Computed values

fcc Au / LDA / electronic DOS in a window of about ±0.2 eV centered on the Fermi energy 0.280 states/eV per atom / ⟨vF⟩ 13.46 10⁵ m/s
akimotoite (MgSiO₃) (R-3, no. 148) / PBE / calculated energy gap 5.84 eV; vs experimental value: MgSiO3 (enstatite, Pbca): band gap = 8.8 eV (300 K, normal-incidence specular reflectance)
tetragonal Sn₂GeSi (P-4m2, no. 115), uniaxial [001] strain of +3%, laterally clamped / RPBE / ΔE vs. the undeformed cell 6.273 meV/atom / axial stress under uniaxial loading (tensile positive) 2.259 GPa
hexagonal Li₃As (P6₃/mmc, no. 194) / GW (G0W0 from PBE) / calculated energy gap 1.30 eV
antifluorite Rb₂S, (110) plane strained biaxially by -1.2% / PBEsol / mass density 3.033 g/cc / nearest-neighbor distance averaged over all atoms 3.289 Å / shortest Rb–neighbor distance in the first coordination shell 3.289 Å / longest Rb bond length in the first coordination shell 3.321 Å / relative change in the (110) interplanar spacing 1.099 %; vs experimental value: unstrained Rb2S (Fm-3m): density = 2.912 g/cm³ (given as specific gravity)
CaC2 (I4/mmm), +0.8% biaxial strain in the (100) plane / PET-OMAD-S (machine-learned potential) (remark: without LO-TO splitting) / highest Γ-point phonon frequency 1849 cm⁻¹; vs experimental value: unstrained CaC2 (I4/mmm): highest zone-centre phonon = 1858 cm⁻¹ (Raman)
cubic LiRhIn₂ (Fm-3m, no. 225) / PBEsol / average volume per atom 16.6 Å³/atom
alpha-Pt₂Si, external pressure of 1.5 GPa / RPBE (remark: without LO-TO splitting) / highest Γ-point phonon frequency 320 cm⁻¹
NiCuAl2 (P4/mmm) / PBEsol / calculated energy gap 0.00 eV
tetragonal B₂NP (P-4m2, no. 115), uniaxial [001] strain of +3% / r2SCAN / ΔE vs. the undeformed cell 11.36 meV/atom / axial stress under uniaxial loading (tensile positive) 14.30 GPa
antiperovskite Sc₃AlC / PET-OMAD-S (machine-learned potential) / average volume per atom 17.8 Å³/atom
rhombohedral TaVMoC₂ (R3m, no. 160) / PBEsol / elastic tensor component C33 464.9 GPa / elastic tensor component C44 144.2 GPa / orientationally averaged unscreened plasma frequency 5.548 eV / intraband plasma energy for polarisation parallel to the basal plane 5.234 eV / c-axis Drude plasma frequency 6.127 eV / ρ0λ averaged over transport directions 7.952 10⁻¹⁶ Ω m²
cubic RbMgF₃ / PBEsol / G_VRH 46.56 GPa / E_VRH 115.4 GPa / elastic tensor component C11 129.4 GPa / elastic tensor component C12 45.76 GPa / elastic tensor component C44 50.02 GPa / largest normal-mode wavenumber at the simulation cell's Brillouin-zone center 456.5 cm⁻¹
tetragonal HgZn₂Te₃ (I-4m2, no. 119) / PBEsol / average volume per atom 30.0 Å³/atom
Ti₂SnC MAX phase / PET-MAD-S 1.6 (machine-learned potential) / average volume per atom 15.0 Å³/atom
zincblende AlAs (F-43m, no. 216), uniaxial [001] strain of +1%, laterally clamped / GW (G0W0 from PBE) / calculated energy gap 2.00 eV; vs experimental value: unstrained AlAs (F-43m): band gap = 2.16 eV
KTaO3 (Pm-3m), +2% biaxial strain in the (001) plane / PBEsol / ΔE vs. the undeformed cell 14.47 meV/atom / mean in-plane stress (negative in compression) 9.009 GPa
trigonal Al₃PAs₂ (P3m1, no. 156), (10-10) plane strained biaxially by -1% / PBEsol / electron band mass 0.31 m_0
OsO2 (P42/mnm), at 7.5 GPa / PET-OMAD-S (machine-learned potential) / average volume per atom 10.3 Å³/atom; vs experimental value: OsO2 (P42/mnm) at ambient pressure: volume = 10.75 Å³/atom (diffraction)
rocksalt TaC / r2SCAN / electron-phonon coupling strength λ 0.995 / average distance an electron travels between collisions at 300 K 3.559 nm; vs experimental value: electron–phonon coupling constant = 0.65 (rock salt, powder, by McMillan's formula, specific heat and Tc with McMillan formula)
tetragonal RuIrSi₂ (P4/mmm, no. 123) / LDA / electronic DOS in a window of about ±0.2 eV centered on the Fermi energy 0.650 states/eV per atom / ⟨vF⟩ 3.486 10⁵ m/s
tetragonal CuAl₂ (P4/mmm, no. 123) / PBEsol / ρ × λ parallel to the c axis 7.871 10⁻¹⁶ Ω m²
inverse perovskite Ba3PbO (Pm-3m) / PBEsol / ΔEf -1.47 eV atom⁻¹
rocksalt BaTe, uniaxial [110] strain of +1.5%, laterally clamped / WC / calculated energy gap 1.47 eV